1. tetragonal KBeAlAs$_2$ (space group I-4m2, no. 119): HSE06 hybrid DFT computed minimum direct band gap 1.88 eV
2. Pd2Se2S (space group Pmmn): HSE06 hybrid DFT computed minimum direct band gap 0.95 eV
3. tetragonal CdP$_2$ (space group I4$_1$22, no. 98): HSE06 hybrid DFT computed minimum direct band gap 2.16 eV [observed: CdP2 (P43212): band gap 2.02 eV (single crystal, 293 K)]
4. orthorhombic AlSb (space group Pnnm, no. 58): r²SCAN+rVV10 computed minimum direct band gap 0.54 eV [observed: AlSb (F-43m): smallest direct gap 2.22 eV (300 K, optical)]
5. cubic Mg$_3$FeO$_4$ (space group Pm-3m, no. 221): r²SCAN+U computed minimum direct band gap 2.86 eV
6. RuAsSe (space group P-1): HSE06 hybrid DFT computed minimum direct band gap 1.83 eV
7. wolframite InTaO$_4$ (space group P2/c, no. 13): HSE06 hybrid DFT computed minimum direct band gap 5.50 eV
8. chalcopyrite ZnGeAs$_2$: HSE06 hybrid DFT computed minimum direct band gap 1.02 eV [observed: band gap 1.16 eV (chalcopyrite)]